First-principles data

[PBEsol] tetragonal MgNbGa2 [No. 123]: density of states within about 0.4 eV of the Fermi level = 0.562 states/eV per atom
[r2SCAN] Ti2AlC MAX phase [P63/mmc], Li substituting for Al, 1 in 8: density of states within about 0.4 eV of the Fermi level = 0.467 states/eV per atom
[HSEsol] tetragonal Co2AgS4 [No. 141]: density of states within about 0.4 eV of the Fermi level = 0.328 states/eV per atom
[LDA] trigonal HfTaSe3Te [No. 156], neutral antisite Ta on the Hf sublattice (TaHf), 24-atom supercell: density of states within about 0.4 eV of the Fermi level = 0.453 states/eV per atom
[MGGAC] orthorhombic HfZr2Pt2NiAl3 [No. 38]: density of states within about 0.4 eV of the Fermi level = 0.355 states/eV per atom
[SOGGA11] Sc4IrCu2Al [R-3m], Zn substituting for Cu, 1 in 8: density of states within about 0.4 eV of the Fermi level = 0.606 states/eV per atom
[PBEsol] Mg8PdAu2 [Immm], Zn substituting for Mg (next to 2 Au, 8 Mg and 2 Pd), 1 in 32: density of states within about 0.4 eV of the Fermi level = 0.334 states/eV per atom
[r2SCAN] orthorhombic Pd2SnP [No. 62]: density of states within about 0.4 eV of the Fermi level = 0.284 states/eV per atom
[HISS] Pt2ZnSi2 [C2/m], Ge substituting for Si, 25% Ge: density of states within about 0.4 eV of the Fermi level = 0.202 states/eV per atom
[HSE06] cubic TaTi3C4 [No. 221], B incorporated on the C sublattice (BC) (next to 2 Ta and 4 Ti), on 1 of 16 sublattice sites: density of states within about 0.4 eV of the Fermi level = 0.177 states/eV per atom
[r2SCAN] orthorhombic RhPtAl2 [No. 65], neutral Pt vacancy defect (VPt), 32-atom supercell: density of states within about 0.4 eV of the Fermi level = 0.301 states/eV per atom
[GAM] tetragonal Al5N4P [No. 119]: density of states within about 0.4 eV of the Fermi level = 0.044 states/eV per atom
[optPBE-vdW] rhombohedral LaZr4Se8 [No. 166], W incorporated on the Zr sublattice (WZr) (site 2 of 2), on 1 of 16 sublattice sites: density of states within about 0.4 eV of the Fermi level = 0.417 states/eV per atom
[HSE06] hexagonal Sc2AsSb [No. 194], neutral Li interstitial (Li_i), 32-atom supercell: density of states within about 0.4 eV of the Fermi level = 0.218 states/eV per atom
[optB86b-vdW] orthorhombic W4Mo3CrC8 [No. 38]: density of states within about 0.4 eV of the Fermi level = 0.221 states/eV per atom
[r2SCAN] tetragonal CaMgAg5 [No. 119], Cd incorporated on the Mg sublattice (CdMg), on 1 of 4 sublattice sites: density of states within about 0.4 eV of the Fermi level = 0.342 states/eV per atom
[r2SCAN] Al [I4/mmm]: density of states within about 0.4 eV of the Fermi level = 0.363 states/eV per atom
[HSE06] tetragonal Mg2Pd9In [No. 123], neutral antisite Mg on the Pd sublattice (MgPd) (site 3 of 4), 24-atom supercell: density of states within about 0.4 eV of the Fermi level = 0.495 states/eV per atom
[WC] rock-salt HfN, Cd incorporated on the Hf sublattice (CdHf), x_Cd = 12.5%: density of states within about 0.4 eV of the Fermi level = 0.284 states/eV per atom
[PBEsol] cubic CrRu2Be [No. 225]: density of states within about 0.4 eV of the Fermi level = 0.713 states/eV per atom
[r²SCAN-L] orthorhombic Sr5Pd2Sn [No. 69], neutral antisite Sn on the Pd sublattice (SnPd), 32-atom supercell: density of states within about 0.4 eV of the Fermi level = 0.549 states/eV per atom
[r2SCAN] triclinic Zr7As4 [No. 2]: density of states within about 0.4 eV of the Fermi level = 0.628 states/eV per atom
[optPBE-vdW] Mn2AlB2 MAB phase [Cmmm]: density of states within about 0.4 eV of the Fermi level = 0.581 states/eV per atom, spin polarisation near the Fermi level = 10.33 %, largest spin moment on one atom = 0.286 μB [lab value: ordered moment = 0.71 μB (for Mn, 1.6 K, neutron powder diffraction)]
[LDA] PdCuAu3 [Cm]: density of states within about 0.4 eV of the Fermi level = 0.340 states/eV per atom